EuHF (Pnma, No. 62)
functional: r2SCAN
atomic volume: 15 Å³ per atom

Pd3Ge (Cmcm, No. 63)
functional: r2SCAN
magnetic moment per atom: 0.0 μB per atom

Ca2CdS3 (Immm, No. 71)
functional: r²SCAN+rVV10
mass density: 3.65 g cm⁻³
energy relative to competing phases: 33 meV atom⁻¹
atomisation energy per atom: 4.38 eV per atom

CdBe4Te5 (I-4)
functional: DD-RSH-CAM with spin-orbit coupling
calculated smallest vertical gap relative to the band gap E_g, both from DD-RSH-CAM: 0.67 eV

Na2PtI6 (P-31m)
functional: r²SCAN+rVV10
formation energy: -0.6 eV per atom

CaReO3 (Pnma, No. 62)
functional: r2SCAN
max. atomic moment: 1.23 Bohr magnetons
magnetic polarization J: 0.00 T
FM stabilisation energy against the most favourable competing order: -361.3 meV per magnetic atom

TlInSe2 (I-4m2, No. 119)
functional: HSEsol
atomic volume: 28 Å³ per atom
measured: TlInSe2 (I4/mcm): volume = 27.90 Å³/atom (diffraction)

Cs12Ag6F19 (P-1, No. 2)
functional: r2SCAN
formation energy: -2.3 eV per atom

TiFe4B8 (Immm, No. 71)
functional: r2SCAN
max. atomic moment: 2.66 Bohr magnetons
magnetic polarization J: 0.00 T
abs((N_↑ − N_↓)/(N_↑ + N_↓)) at E_F: 0.0 %
FM stabilisation energy against the most favourable competing order: -28 meV per magnetic atom

eta-carbide-type Mo3Fe2GeN
functional: LDA
atomic volume: 12 Å³ per atom

CsHgSb (P-6m2)
functional: HSEsol
calculated energy gap: 0.0 eV

CaUH5 (P4/mmm, No. 123)
functional: r2SCAN
formation energy: -0.5 eV per atom

Cs2ZnBrCl3 (Pnma, No. 62)
functional: HSEsol
calculated energy gap: 5.8 eV

Mo2Mn3Si (P6_3/mmc, No. 194)
functional: r2SCAN
formation energy: -0.2 eV per atom

CsPF6 (R-3m, No. 166)
functional: r²SCAN0
magnetic moment per atom: 0.0 μB per atom

Ba2BiCuSe4 (Amm2, No. 38)
functional: r²SCAN+rVV10
atomic volume: 29 Å³ per atom